monoclinic Sr2N2Cl (No. 15) was studied in HSE06, where its computed bandgap energy equals 0.0 eV.

Within optB86b-vdW, trigonal KCdSbCl6(11-20) (No. 149) (13.7 Å slab) is found to have a computed bandgap energy of 3.3 eV.

orthorhombic InAu2Bi (No. 51) was studied in r2SCAN, where its computed bandgap energy equals 0.0 eV.

The (100) surface plane of monoclinic gallium tantalate (GaTaO4) (No. 12) (12.0 Å slab) was studied in PBEsol, where its computed bandgap energy equals 1.6 eV. Experiment gives bulk GaTaO4 (P2/c) a band gap of 4.61 eV (powder, diffuse reflectance).